Simulation summary

formula & space group & case & functional & remark & result & measured \\
\hline
CsFrH$_2$O$_2$ & Cm & - & HSE06+BSE & - & refractive index at 589 nm with excitons 1.825 & - \\
Cs2MgI4 & I4/mmm & - & r2SCAN & - & bulk modulus 13 GPa & - \\
intermetallic PtCuAl$_4$ & C2/m & - & PBEsol & - & formation energy -0.5 eV per atom & - \\
Zn$_3$HgSTe$_3$ (11$\bar{2}$0) surface & P3m1 & 4.2 Å film & HSE06 & doubtful: it includes the strain energy of another functional's geometry & surface energy 0.1 J/m² & - \\
CdMgSTe & R3m & - & PBEsol & - & volume 28 Å³ per atom & - \\
CoWP$_2$ (cobalt tungsten phosphide) & P6$_3$/mmc & (11$\bar{2}$0) slab, 8.2 Å film & PBEsol & - & density of states within about 0.2 eV of the Fermi level 0.692 states/eV per atom & - \\
ZrCuGaGe (zirconium copper gallium germanide) & P4/nmm & H$_{\mathrm{i}}$ (q = 0), 32-atom cell, from the pure elements & HSE06 & doubtful: it includes the strain energy of another functional's geometry & formation energy 0.2 eV & - \\
O3-NiO$_2$ & - & 2D form, 1 layer & HSE12 & - & electron affinity 6.6 eV & - \\
intermetallic Ca$_2$Cu$_3$ (11$\bar{2}$0) surface & P$\bar{3}$m1 & 8.2 Å film & LDA & - & work function 3.5 eV & - \\
intermetallic Ba$_8$ZnGa$_2$ & P$\bar{1}$ & H$_{\mathrm{i}}$ (q = 0), 33-atom cell & r2SCAN & - & largest shift of a host atom 0.298 Å & - \\
ZrTi6Sn4 & C2/m & Al substituting for Sn (12-fold site), 1 in 12 & PBEsol & - & substitution energy 0.7 eV & - \\
Sb$_6$Se$_6$TeS$_2$ & Cm & - & HSE06+D3 & - & energy of mixing from Sb2Se2Te and Sb2Se2S in the R3m structure 0.137 meV/atom & - \\
intermetallic Co$_2$Ni$_3$Al$_2$ & C2/m & v$_{\mathrm{Ni}}$ (q = 0) (next to 4 Al, 5 Co and 3 Ni), 28-atom cell & BEEF-vdW & - & density of states within about 0.4 eV of the Fermi level 0.875 states/eV per atom; spin polarisation near the Fermi level -41.44 %; net spin moment of the cell 12.54 μB; largest spin moment on one atom 1.386 μB & - \\
Fe$_2$O$_3$ (iron oxide) & R$\bar{3}$c & (0001) slab, 6.6 Å film & WC & doubtful: it includes the strain energy of another functional's geometry & surface energy 1.8 J/m² & Fe2O3 (haematite, R-3c): mean surface energy = 1.357 J/m² (surface free energy in vacuo) \\
PdF$_4$ (palladium fluoride) & Fdd2 & - & PBEsol & - & volume 13 Å³ per atom & volume = 12.57 Å³/atom (diffraction) \\
ordered In$_{0.5}$Ga$_{0.5}$Se & Pmm2 & 2D form, 2 layers & r²SCAN+D3(BJ) & - & cleavage energy 0.3 J/m² & - \\